Simulation summary

SevenNet-l3i5 (machine-learned potential) run on bcc nickel finished: atomic volume = 10.9 Å^3/atom [measured: Ni (Fm-3m): volume = 10.94 Å³/atom (diffraction)]
RPBE run on tetragonal zirconium(IV) oxide finished: atomic volume = 11.9 Å^3/atom [measured: volume = 11.13 Å³/atom (diffraction)]
DFT-PBE run on CeNi4Cd (F-43m), ε_[001] = -1.5%, uniaxial finished: atomic volume = 14.8 Å^3/atom [measured: unstrained CeNi4Cd (F-43m): volume = 14.72 Å³/atom (diffraction)]
EAM (force field) run on CsCl-type CoTi finished: atomic volume = 14.2 Å^3/atom
rev-vdW-DF2 run on MoTeO6 (Pmn21) finished: atomic volume = 12.2 Å^3/atom
rev-vdW-DF2 run on PtGe4 (Ccce) finished: atomic volume = 18.8 Å^3/atom
DFT-r2SCAN run on Hf4CoIr3Sb4 (P-43m), ε_[111] = +3%, uniaxial finished: atomic volume = 20.4 Å^3/atom
DFT-PBEsol run on AgCuIn4 (I422) finished: atomic volume = 20.4 Å^3/atom
GFN1-xTB (tight binding) run on zinc-blende GaP (F-43m) finished: atomic volume = 22.5 Å^3/atom [measured: volume = 20.24 Å³/atom (diffraction)]
MACE-MPA-0 (machine-learned potential) run on copper iron tin selenide (Fmm2) finished: atomic volume = 23.6 Å^3/atom
DFT-PBE run on ZrTiMo2Si4 (Pmm2), ε_[001] = +2%, uniaxial finished: atomic volume = 16.0 Å^3/atom
DFT-r2SCAN run on ZrNi6Si6 (P6/mmm), ε_[0001] = +1.5%, uniaxial finished: atomic volume = 12.2 Å^3/atom
DFT-PBE run on stannic selenide (I-42d) finished: atomic volume = 34.6 Å^3/atom [measured: SnSe2 (P-3m1): volume = 25.74 Å³/atom (diffraction)]
DFT-r2SCAN run on Rb2P3 (Fmmm) finished: atomic volume = 32.2 Å^3/atom [measured: volume = 31.77 Å³/atom (diffraction)]
DFT-PBEsol run on LaScAlN3 (P3m1) finished: atomic volume = 12.2 Å^3/atom
DFT-PBE run on Na8InHg3Pb4 (P-6m2), ε_biax = +3% in the (0001) plane finished: atomic volume = 32.0 Å^3/atom
PBE+D3(BJ) run on CuAsCl4 (C2/m) finished: atomic volume = 22.9 Å^3/atom
r²SCAN+D3(BJ) run on GaAl2As2P (Cm) finished: atomic volume = 21.7 Å^3/atom
DFT-PBEsol run on ordered Hf0.6Zr0.4N (R-3m), ε_[1-100] = -1%, uniaxial finished: atomic volume = 11.5 Å^3/atom
revTPSS run on ordered Zr0.5Hf0.5N (P4/mmm) finished: atomic volume = 11.8 Å^3/atom
PET-OMAD-S (machine-learned potential) run on ZrGa3 (Pm-3m) finished: atomic volume = 16.7 Å^3/atom [measured: ZrGa3 (I4/mmm): volume = 17.21 Å³/atom (diffraction)]
DFT-PBEsol run on InVSe4 (P21/c), ε_[010] = -1%, uniaxial finished: atomic volume = 21.0 Å^3/atom
MACE-MPA-0 (machine-learned potential) run on HgGaSeTe (C2) (remark: doubtful: it relaxed to a cell whose proportions differ from the given one's by over 8%) finished: atomic volume = 35.7 Å^3/atom
SevenNet-0 (machine-learned potential) run on IrNi3Si4 (Pm), ε_biax = +0.75% in the (010) plane finished: atomic volume = 12.8 Å^3/atom
MACE-MPA-0 (machine-learned potential) run on TaHfC (P3m1) finished: atomic volume = 15.0 Å^3/atom
DFT-PBEsol run on Mo2F5 (C2/c) (remark: not the ground state) finished: atomic volume = 15.6 Å^3/atom
MACE-MPA-0 (machine-learned potential) run on BaZn2PAs (P3m1) finished: atomic volume = 23.7 Å^3/atom
PBE+D3(BJ) run on ordered WS1.5Te0.5 (Imm2), ε_biax = +1.6% in the (010) plane finished: atomic volume = 19.9 Å^3/atom
DFT-PBEsol run on HfZr3O8 (C2/m), -4.5% uniaxial strain along [010] finished: atomic volume = 12.4 Å^3/atom
DFT (LDA) run on YScBN3 (Imm2) finished: atomic volume = 11.2 Å^3/atom
PET-OMat-S (machine-learned potential) run on Pt4Ni2Ge3 (Amm2) finished: atomic volume = 14.6 Å^3/atom
DFT-PBEsol run on Au3InSn4 (P-3m1), ε_biax = -2.25% in the (11-20) plane finished: atomic volume = 23.7 Å^3/atom